Computed values

* Hf2N2S [P-3m1], at 2 GPa: HSEsol calculated direct band gap 2.899 eV
* WZ InP, under uniaxial strain of +1% in the [1-100] direction: GLLB-SC calculated direct band gap 1.381 eV [observed: InP (P63mc): band gap = 1.42 eV (nanostructure, 300 K, photoluminescence)]
* MgZn2S3 [I-4m2, #119], sheared by +0.75% between the [001] and [110] axes: HSE calculated direct band gap 3.664 eV
* Li5NBr2 [Immm]: B1WC calculated direct band gap 3.482 eV
* wolframite-type ScTaO4 [P2/c, #13], under uniaxial strain of +1% in the [100] direction: HSE calculated direct band gap 5.776 eV
* Ba2MgS2Br2 [I4/mmm, #139], +1% biaxial strain parallel to (100): r²SCANh calculated direct band gap 3.854 eV
* chalcopyrite CuBS2: HISS calculated direct band gap 3.233 eV [observed: optical gap = 3.61 eV (at an unstated temperature, by diffuse reflectance, on a powder)]
* RaAlInTe4 [I222, #23], under uniaxial strain of -2.4% in the [100] direction: HSEsol calculated direct band gap 2.188 eV